Calculations on a two-dimensional (2D) nanosheet of SnPtS$_{4}$ (uniaxial ε = +2% along the shortest lattice translation) with DFT-PBEsol yield a harmonic mean of the directional hole effective masses of 0.483 m0, an E(ε) − E(0) of 3.640 meV per atom and a σ$_{2D}$ (uniaxial, tensile positive) of 1.632 N/m.

With DFT-PBE, we obtain for monoclinic ordered Hf$_{0.5}$Ti$_{0.5}$O$_{2}$ (space group P2/c) (-1% strain applied along the [001] axis) a longest Ti bond length in the first coordination shell of 2.101 Å and a mean lateral strain ε$_{lat}$ of 0.279 %.

With vdW-DF-C09, we obtain for rhombohedral PtCoOSe (space group R3m) (remark: doubtful) an electronic DOS in a window of about ±0.2 eV centered on the Fermi energy of 0.552 states/eV per atom and a ⟨v$_{F}$⟩ of 2.576 10⁵ m/s.

With DFT-PBEsol, we obtain for trigonal NbCrCN (space group P3m1) (in the unit cell of NbMoCN) (remark: doubtful) an electronic DOS in a window of about ±0.2 eV centered on the Fermi energy of 0.525 states/eV per atom and a ⟨v$_{F}$⟩ of 2.237 10⁵ m/s.

With MS2, we obtain for cubic perovskite KZnF$_{3}$ a cell volume per atom of 13 A^3/atom. When it is measured, the volume is 13.29 Å³/atom (diffraction).

With PBE+D3, we obtain for orthorhombic ordered AlP$_{0.25}$Sb$_{0.75}$ (space group Pmm2) (-1% (001) biaxial strain) a calculated minimum direct band gap of 0.668 eV.

Calculations on rhombohedral ordered Sc$_{0.5}$In$_{0.5}$N (space group R$\bar{3}$m) with LDA (VWN) yield a harmonic mean of the directional hole effective masses of 0.400 m0.

Calculations on cubic BaBrI (space group F$\bar{4}$3m) (under 4 GPa) with optB88-vdW yield a shear modulus (VRH average) of 7.32 GPa, an isotropic Young's modulus in the Voigt–Reuss–Hill (VRH) scheme of 20.74 GPa, an elastic stiffness c11 of 64.85 GPa, an elastic stiffness c12 of 29.51 GPa and an elastic stiffness c44 of 3.67 GPa.

With DFT-PBEsol, we obtain for rhombohedral NiRu (space group R$\bar{3}$m) a cell volume per atom of 12 A^3/atom.

With revPBE, we obtain for orthorhombic ZrSi (space group Cmmm) an electronic DOS in a window of about ±0.2 eV centered on the Fermi energy of 0.472 states/eV per atom and a ⟨v$_{F}$⟩ of 4.312 10⁵ m/s.

Calculations on hexagonal KZnP (space group P6$_{3}$/mmc) (+2% (0001) biaxial strain) with PBE+D4 yield a calculated bandgap of 0.9 eV.

With DFT (r2SCAN), we obtain for tetragonal Sr$_{2}$ZrSi$_{2}$O$_{8}$ (space group P4bm) (remark: doubtful) a harmonic mean of the directional hole effective masses of 3.972 m0.